DFT results

Crystal & Symmetry & expt. & Functional & Remark & Enthalpy of formation [eV/atom] \\
\hline
orthorhombic BaCaCoNNa & Imma & - & r2SCAN-L & doubtful: it includes the strain energy of another functional's geometry & -0.16 \\
hexagonal La$_{3}$Ni$_{2}$IrZn$_{3}$ intermetallic & P-6 & - & optB88-vdW & doubtful: it includes the strain energy of another functional's geometry & -0.50 \\
monoclinic Ru$_{3}$Ir$_{8}$ intermetallic & C2/m & - & MACE-MPA-0 (machine-learned potential) & - & -0.03 \\
Ba2AuN & R3m & - & r2SCAN+D4 & - & -0.69 \\
orthorhombic ZrTaNi$_{4}$Si$_{4}$ (zirconium tantalum nickel silicide) & Cmmm & - & PBEsol & - & -0.73 \\
tetragonal Ca$_{2}$ZnN$_{2}$ (calcium zinc nitride) & I4/mmm & formation enthalpy -378.9 kJ/mol (powder, high-temperature oxide melt drop solution calorimetry) & vdW-DF-cx & doubtful: it includes the strain energy of another functional's geometry & -0.86 \\
monoclinic NbPt$_{2}$SSe$_{2}$Te$_{3}$ & Cm & - & HSE06 & doubtful: it includes the strain energy of another functional's geometry & -0.48 \\
orthorhombic Mg$_{3}$PtPd intermetallic & Cmcm & - & r2SCAN+SOC & doubtful: it includes the strain energy of another functional's geometry & -0.67 \\